With DFT-PBEsol, we obtain for CuGa$_{4}$MnSe$_{8}$ (space group R3m) (+4.5% biaxial strain in the (0001) plane) an average volume per atom of 22 Å^3/atom. With MS2, we obtain for Li$_{3}$SeH (space group Pm$\bar{3}$m) an average volume per atom of 12 Å^3/atom. With DFT-PBEsol, we obtain for Pd$_{7}$Tl (space group Fm$\bar{3}$m) an average volume per atom of 15 Å^3/atom. Experiment gives BaSi2 (P-3m1) a volume of 25.20 Å³/atom (diffraction). With DFT-r2SCAN, we obtain for trigonal BaSi$_{2}$ (space group P$\bar{3}$m1) an average volume per atom of 25 Å^3/atom. With DFT-PBEsol, we obtain for Pd$_{6}$SbTe$_{2}$ (space group I4mm) (+0.5% biaxial strain in the (001) plane) an average volume per atom of 19 Å^3/atom. Calculations on Sr2CaGa2P4 (space group P1) (+0.5% uniaxial strain along [100]) with DFT-PBEsol yield an average volume per atom of 23 Å^3/atom. With DFT-r2SCAN, we obtain for P$_{4}$Ta$_{2}$O$_{11}$ (space group P$\bar{1}$) an average volume per atom of 15 Å^3/atom. Calculations on Ag$_{2}$CdSiS$_{2}$Se$_{2}$ (space group C2) (-1.6% uniaxial strain along [010]) with DFT-HSE06 yield an average volume per atom of 24 Å^3/atom.